DFT results

Task: estimate the HSE06@PBE result for SnPtS₃Se [P3m1, no. 156] (+0.8% equibiaxial strain in (0001)).
Answer: calculated energy band gap 1.1 eV

Q: What does RPBE give for Ge₂Au₂Te₅ [P3̄m1, no. 164]?
A: The calculated energy band gap is 0.0 eV.

Measurements on unstrained CuGaS2 (phase not stated) find a band gap of 2.53 eV (298 K, direct).
Task: estimate the DFT-PBEsol result for CuGaS₂ (copper gallium disulfide) [P3m1, no. 156] (-3% biaxial strain parallel to (0001), zero out-of-plane strain).
Answer: calculated energy band gap 0.0 eV

Task: estimate the DFT-PBEsol result for Li4NbO4 [I4/m].
Answer: calculated energy band gap 0.0 eV

Task: estimate the DFT-r2SCAN result for KBiO₂ [R3̄m, no. 166].
Answer: calculated energy band gap 1.2 eV

Q: What does DFT (LDA) give for MoVS₄ [P3̄m1, no. 164] (-0.5% [11̄00] uniaxial strain)?
A: The calculated energy band gap is 0.0 eV.

Task: estimate the DFT-PBEsol result for ThSbS [P4/nmm, no. 129] (at the lattice parameters of ThSbSe).
Answer: calculated energy band gap 0.0 eV

Q: What does HSE06@PBE give for CsTlAs₂F₁₂ [P1̄, no. 2] (-2.4% equibiaxial strain in (001))?
A: The calculated energy band gap is 6.1 eV.

Measurements on unstrained ZnO (zinc blende, F-43m) find a band gap of 3.27 eV.
Task: estimate the DFT-PBEsol result for B3 zinc(II) oxide (uniaxially strained by +1.6% along [111], zero transverse strain).
Answer: calculated energy band gap 0.5 eV

Q: What does DFT-PBEsol give for CoNi₃Si₈ [Pmmm, no. 47] (-1.5% equibiaxial strain in (001))?
A: The calculated energy band gap is 0.0 eV.

Q: What does DFT-PBEsol give for Mn₃Fe₅ [Cmm2, no. 35] (sheared by +2.25% between the [100] and [001] axes)?
A: The calculated energy band gap is 0.0 eV.

Q: What does DFT-PBE give for Zn₂PbGeO₆ [R3, no. 146] (at the lattice parameters of Zn₂SnGeO₆)?
A: The calculated energy band gap is 0.5 eV.

Experiment gives LuPO4 (I41/amd) an optical gap of 8.6 eV (host exciton creation energy).
Q: What does PBE+D3(BJ) give for xenotime-type lutetium orthophosphate?
A: The calculated energy band gap is 6.1 eV.

Task: estimate the B3LYP result for ordered MgSe₀.₂₅Te₀.₇₅ [Cm, no. 8] (-1.5% equibiaxial strain in (001)).
Answer: calculated energy band gap 3.3 eV

As measured, unstrained AlN (wurtzite, P63mc) has a band gap of 6.28 eV (300 K).
Task: estimate the DFT-HSE06 result for 2H-aluminum nitride (+1.6% biaxial strain parallel to (101̄0), zero out-of-plane strain).
Answer: calculated energy band gap 5.3 eV

Task: estimate the HSE06@PBE result for Y₄MgZnS₈ [F4̄3m, no. 216].
Answer: calculated energy band gap 2.2 eV

Q: What does r2SCAN+rVV10 give for PbCdTe₂ [Cm, no. 8]?
A: The calculated energy band gap is 1.1 eV.

Task: estimate the DFT-PBEsol result for Mg4SnSiO8 [P3m1] (+1.5% uniaxial strain along [0001], other dimensions held).
Answer: calculated energy band gap 2.8 eV

Q: What does HSE06@PBE give for a sheet of SnPt₂S₆?
A: The calculated energy band gap is 2.8 eV.

Q: What does rSCAN give for Na2SnPbI6 [P4/mmm]?
A: The calculated energy band gap is 0.7 eV.

Task: estimate the DFT-PBE result for BaH₂ (barium hydride) [Fm3̄m, no. 225].
Answer: calculated energy band gap 1.4 eV

Task: estimate the DFT (LDA) result for ScYLu₂O₆ [R32, no. 155] (under an applied pressure of 4.5 GPa).
Answer: calculated energy band gap 2.8 eV

Task: estimate the HSE06@PBE result for CsLiSO [P3m1, no. 156].
Answer: calculated energy band gap 2.0 eV

Task: estimate the DFT-PBEsol result for TiVC₂ [R3̄m, no. 166].
Answer: calculated energy band gap 0.0 eV